Simulation summary

[HSE] WRh8, (110) film, about 11 Å thick ({100} on the underlying cubic axes): calculated E_gap = 0.00 eV
[HSE] CaBi2O4 [Fdd2], (010) surface, 14.9 Å film: calculated E_gap = 2.88 eV
[r²SCAN+rVV10] Ni3IrGeSi3 [R3, rhombohedral]: calculated E_gap = 0.00 eV
[GGA-PBEsol] BiInSc4N2 [Amm2, orthorhombic]: calculated E_gap = 0.00 eV
[LDA+SOC] Mn2FeGe [F-43m], (110) surface, 4.0 Å film: calculated E_gap = 0.00 eV
[HSE] SnAg2Au2 [C2/c, monoclinic]: calculated E_gap = 0.00 eV
[GLLB-SC] CdPb2TeSe2 [C2, monoclinic]: calculated E_gap = 0.59 eV
[HISS] CuSrO6I(11-20) [P312, trigonal], d_slab = 5.1 Å: calculated E_gap = 2.81 eV
[r²SCAN] Zn2HgSSe2(010) [Imm2, orthorhombic], d_slab = 8.1 Å: calculated E_gap = 1.38 eV
[HSE12s] double perovskite IrZnLa2O6(010), d_slab = 5.7 Å: calculated E_gap = 2.02 eV
[HISS] TaKO3(11-20) [R-3, rhombohedral], d_slab = 8.1 Å: calculated E_gap = 6.64 eV; vs experiment: bulk TaKO3 (Pm-3m): band gap = 3.6 eV (powder, diffuse reflectance absorption spectroscopy)
[HSE] SnRh2Y(100) [I4/mmm, tetragonal], d_slab = 6.7 Å: calculated E_gap = 0.00 eV
[HSE] CsAuTe, (001) film, about 14 Å thick: calculated E_gap = 1.88 eV
[AM05] NaPoSe2(001) [I4_1/amd, tetragonal], d_slab = 11.9 Å: calculated E_gap = 0.00 eV
[HSE] NiFeCaSi2(100) [I-4m2, tetragonal], d_slab = 5.8 Å: calculated E_gap = 0.00 eV
[GGA-PBEsol] Al4Mo2Sc(101) [I4/mmm, tetragonal], d_slab = 12.3 Å: calculated E_gap = 0.00 eV